Simulation summary

Q: What does optB88-vdW give for Re2S3Se [P3m1] (remark: without LO-TO splitting)?
A: The top zone-centre optical mode is 366 cm⁻¹.

Task: estimate the DFT-r2SCAN result for a sheet of TaAsCl (remark: without LO-TO splitting).
Answer: top zone-centre optical mode 312 cm⁻¹

Q: What does MACE-MPA-0 (machine-learned potential) give for Sr2PbHfO6 [Fm-3m] (remark: without LO-TO splitting)?
A: The top zone-centre optical mode is 775 cm⁻¹.

Task: estimate the DFT-PBE result for Li2S [Fm-3m] (on the lattice of Li2Se) (remark: without LO-TO splitting).
Answer: top zone-centre optical mode 306 cm⁻¹
In experiments on unstrained Li2S (Fm-3m), the highest zone-centre phonon is 373 cm⁻¹ (powder, Raman spectroscopy).

Q: What does PET-OMat-S (machine-learned potential) give for Hg2Ca2AsSb [P4mm] (remark: without LO-TO splitting)?
A: The top zone-centre optical mode is 197 cm⁻¹.

Q: What does vdW-DF give for rhombohedral Bi [R-3m] (remark: without LO-TO splitting)?
A: The top zone-centre optical mode is 112 cm⁻¹.
As measured, Bi (R-3m) has a highest zone-centre phonon of 98 cm⁻¹ (rhombohedral (A7), Raman).

Task: estimate the PET-MAD-S 1.6 (machine-learned potential) result for ordered AlP0.6As0.4 [I-4m2] (remark: without LO-TO splitting).
Answer: top zone-centre optical mode 475 cm⁻¹

Q: What does PBEsol+U give for Ti3AlN [Pm-3m] (remark: without LO-TO splitting)?
A: The top zone-centre optical mode is 630 cm⁻¹.

Task: estimate the DFT-r2SCAN result for MgLi2 [Fd-3m] (+1% biaxial strain in the (001) plane) (remark: without LO-TO splitting).
Answer: top zone-centre optical mode 495 cm⁻¹

Task: estimate the PET-OMat-S (machine-learned potential) result for Sr3SiSe [P3m1] (at 4 GPa) (remark: without LO-TO splitting).
Answer: top zone-centre optical mode 309 cm⁻¹

Q: What does GFN1-xTB (tight binding) give for hcp Cu (remark: without LO-TO splitting)?
A: The top zone-centre optical mode is 148 cm⁻¹.

Q: What does DFT (LDA) give for fluorite-type CoSi2 (-3% uniaxial strain along [110]) (remark: without LO-TO splitting)?
A: The top zone-centre optical mode is 364 cm⁻¹.

Task: estimate the PET-OMat-S (machine-learned potential) result for TiVCo2Si2 [Pmc21] (remark: without LO-TO splitting).
Answer: top zone-centre optical mode 465 cm⁻¹

Q: What does DFT-PBEsol give for ordered Mg0.5Zn0.5O [P3m1] (at 10 GPa) (remark: without LO-TO splitting)?
A: The top zone-centre optical mode is 604 cm⁻¹.

Task: estimate the MACE-MPA-0 (machine-learned potential) result for Li4Rh2MgPb [R3m] (remark: without LO-TO splitting).
Answer: top zone-centre optical mode 369 cm⁻¹

Task: estimate the DFT-PBEsol result for In5PAs3Sb [R3m] (remark: without LO-TO splitting).
Answer: top zone-centre optical mode 296 cm⁻¹